Computed values

CuMnRbSe2 (space group I-4m2)
functional: r²SCAN
bulk modulus: 33 GPa

CaCu3O12SnTc3 (space group R-3)
functional: r²SCAN+U
remark: the magnetic order is undecided
net magnetic moment: 0.00 μB per atom

dicalcium hexaborate(210) slab (space group P4bm)
functional: r²SCAN
surface energy: 0.68 J/m²

ordered Rb0.6Li0.4I (space group Pnma)
functional: HSE
calculated least direct gap: 4.45 eV
calculated band gap with spin-orbit coupling: 4.21 eV

silver selenide (space group P4/nmm)
functional: HSE
volume: 26.6 Å³ per atom
experimental value: Ag2Se (P212121): volume 19.86 Å³/atom (290 K, diffraction)

Fe5SiB2 (space group I4/mcm)
functional: GGA-PBEsol
bulk modulus: 216 GPa

CsK4BaMg8Ga8(NO)F48·2H2O (space group P1), start: HSE06
functional: derived from G0W0 from HSE06
widening of HSE06's gap by G0W0: 4.10 eV

PtTe (space group P42/mmc)
functional: r²SCAN
formation energy: -0.31 eV per atom

ZrW2O7 (space group P-1)
functional: r²SCAN+rVV10
net magnetic moment: 0.00 μB per atom

MoO5Sc2 (space group P2_1/c)
functional: HSE
formation energy: -3.00 eV per atom

Nb6Si (space group C2/m)
functional: r²SCAN
volume: 17.4 Å³ per atom

Al6Au5NaSm (space group I4mm)
functional: r²SCAN
remark: 4f moments left out
net magnetic moment: 0.00 μB per atom